[HSE06 hybrid DFT] LuSi [#63]: volume = 20.1 Å³/atom
[LAK] hexagonal La2O2S [P-3m1]: lattice constant a = 4.097 Å, lattice constant c = 7.035 Å [experiment: a = 4.051, c = 6.943 Å (hexagonal)]
[DFT-LDA] marcasite-type RuSb2: longitudinal speed of sound = 5.25 km/s, transverse speed of sound = 3.08 km/s, Debye temperature = 367 K [experiment: Debye temperature = 359 K (single crystal, calorimetric, specific heat)]
[PBE0] Ag2In2GeSe6 [#9]: formation energy = -0.49 eV/atom
[SCAN] pyrochlore Y2Ti2O7 [#227]: lattice constant a = 10.084 Å [experiment: a = 10.089 Å (powder X-ray diffraction)]
[BEEF-vdW, with its ensemble's spread] γ′-Fe4N [#221]: formation energy = -0.01 eV/atom [experiment: formation enthalpy = -2.55 kcal/mol (298 K)]
[r2SCAN with independent particles and HSE06's gap] CuB2O4 [#122], on the r2SCAN structure: electronic permittivity = 3.12
[HSE06+D3] β-Cs2SO4 (remark: without LO-TO splitting): highest zone-center phonon = 1170 cm-1
[r2SCANh] periclase (MgO): lattice constant a = 4.192 Å [experiment: a = 4.212 Å (NaCl type, 298 K, fine powder, X-ray diffraction)]
[vdW-DF2] Mn2Al3Si3O11(OH)3 [#11]: elastic constant C33 = 247 GPa, elastic constant C44 = 48.2 GPa, elastic constant C66 = 82.0 GPa
[revTPSS] NaBO2 [R-3c]: calculated band gap = 4.35 eV
[revPBE] orthorhombic Bi2WO6 [#29]: volume = 15.3 Å³/atom [experiment: volume = 13.55 Å³/atom (diffraction)]
[BLYP] ZrSe3 [#11] (remark: it relaxed far from the starting structure): formation energy = -1.05 eV/atom
[BEEF-vdW] SrFe2As2 [#139] (remark: the same as without the splitting, since it is a metal in BEEF-vdW): highest phonon at Γ with LO-TO splitting = 260 cm⁻¹
[HSE06+D3] Ba2In2Se5 [#61]: calculated band gap = 2.42 eV
[PBE+D3] Magnéli phase V5O9: formation energy = -2.34 eV/atom [experiment: formation enthalpy = -3393 kJ/mol (powder, 298.15 K, combustion calorimetry)]